Task: estimate the r2SCAN+D3(BJ) result for monoclinic AlB2N2P (Cm).
Answer: unit-cell parameter a 10.89 Å, cell parameter along the b axis 2.898 Å, unit-cell edge length c 4.901 Å and lattice parameter β (conventional cell) 95.49 deg

Q: What does r2SCAN meta-GGA give for monoclinic In2Ga4AsSb5 (Pm)?
A: The unit-cell parameter a is 7.588 Å, the cell parameter along the b axis is 4.387 Å and the unit-cell edge length c is 10.78 Å.

Q: What does DFT (PBE) give for tetragonal zinc orthotitanate (Zn2TiO4) (P4_122)?
A: The unit-cell parameter a is 6.080 Å and the unit-cell edge length c is 8.490 Å.
In experiments on Zn2TiO4 (P4122), a = 6.007, c = 8.415 Å (powder XRD).

Task: estimate the DFT (PBE) result for a boron-on-carbon substitution (B_C) (next to 4 Nb and 2 Ta) in tetragonal Ta3Nb2C5 (I4/mmm) (20% B).
Answer: unit-cell parameter a 3.183 Å, unit-cell edge length c 22.54 Å, avg. dopant–NN distance (6 neighbors) 2.263 Å and ΔV/V (per-atom volumes) 1.554 %

Q: What does DFT (PBE) give for orthorhombic TiTaSi2 (Immm)?
A: The unit-cell parameter a is 3.571 Å, the cell parameter along the b axis is 4.553 Å, the unit-cell edge length c is 7.520 Å, the ρ is 7.740 g/cm³, the avg. NN distance r_NN is 2.580 Å and the shortest nearest-neighbor distance is 2.566 Å.

Q: What does DFT (PBEsol) give for a nitrogen-on-oxygen substitution (N_O) (site 5 of 8) in monoclinic HfTi3O8 (Pm) (1 in 16)?
A: The unit-cell parameter a is 6.070 Å, the cell parameter along the b axis is 3.812 Å, the unit-cell edge length c is 9.086 Å, the avg. dopant–NN distance (3 neighbors) is 2.045 Å and the ΔV/V (per-atom volumes) is 0.544 %.

Task: estimate the PBE+D3(BJ) result for trigonal WNbS3Te (P3m1).
Answer: unit-cell parameter a 3.228 Å and unit-cell edge length c 12.76 Å

Task: estimate the DFT (PBE) result for trigonal TiSiC2 (P3m1).
Answer: unit-cell parameter a 3.210 Å and unit-cell edge length c 21.20 Å

Task: estimate the DFT (PBEsol) result for Ti2NbN3 (I4/mmm).
Answer: unit-cell parameter a 3.024 Å, unit-cell edge length c 12.78 Å, ρ 6.551 g/cm³, avg. NN distance r_NN 2.094 Å and shortest nearest-neighbor distance 2.072 Å

Q: What does DFT (PBEsol) give for a nitrogen-on-oxygen substitution (N_O) (next to 2 Ti) in orthorhombic hafnium titanate (HfTiO4) (Pmc2_1) (6.25% N)?
A: The unit-cell parameter a is 3.876 Å, the cell parameter along the b axis is 9.225 Å, the unit-cell edge length c is 6.232 Å, the avg. dopant–NN distance (2 neighbors) is 1.881 Å and the ΔV/V (per-atom volumes) is 1.526 %.

Q: What does DFT-LDA give for tetragonal TaW3CN3 (P4mm)?
A: The unit-cell parameter a is 2.941 Å, the unit-cell edge length c is 9.405 Å, the ρ is 16.06 g/cm³, the avg. NN distance r_NN is 2.142 Å and the mean nearest-neighbour (NN) distance of tungsten for a coordination number of 6 is 2.208 Å.

Task: estimate the DFT (PBEsol) result for CoAgAl2 (P4/mmm).
Answer: unit-cell parameter a 2.854 Å, unit-cell edge length c 6.687 Å, ρ 6.731 g/cm³, avg. NN distance r_NN 2.540 Å and shortest nearest-neighbor distance 2.450 Å

Task: estimate the DFT (PBEsol) result for an oxygen-on-phosphorus substitution (O_P) in trigonal In6P3SbAs2 (P31m) (1 in 9).
Answer: unit-cell parameter a 7.362 Å, unit-cell edge length c 6.954 Å, avg. dopant–NN distance (4 neighbors) 2.319 Å and ΔV/V (per-atom volumes) -2.033 %

Task: estimate the DFT-LDA result for cadmium telluride (CdTe).
Answer: unit-cell parameter a 6.423 Å
In the lab, it shows a = 6.482 Å (zinc blende).

Q: What does DFT (PBE) give for a copper-on-cobalt substitution (Cu_Co) in half-Heusler MnCoSb (1 in 8)?
A: The unit-cell parameter a is 5.848 Å, the avg. dopant–NN distance (8 neighbors) is 2.586 Å and the ΔV/V (per-atom volumes) is 1.494 %.

Q: What does r2SCAN meta-GGA give for a carbon-on-nitrogen substitution (C_N) (site 7 of 8) in monoclinic SnGe3Si2N8 (Pm) (1 in 16)?
A: The unit-cell parameter a is 7.992 Å, the cell parameter along the b axis is 3.085 Å, the unit-cell edge length c is 8.111 Å, the avg. dopant–NN distance (3 neighbors) is 1.891 Å and the ΔV/V (per-atom volumes) is 1.296 %.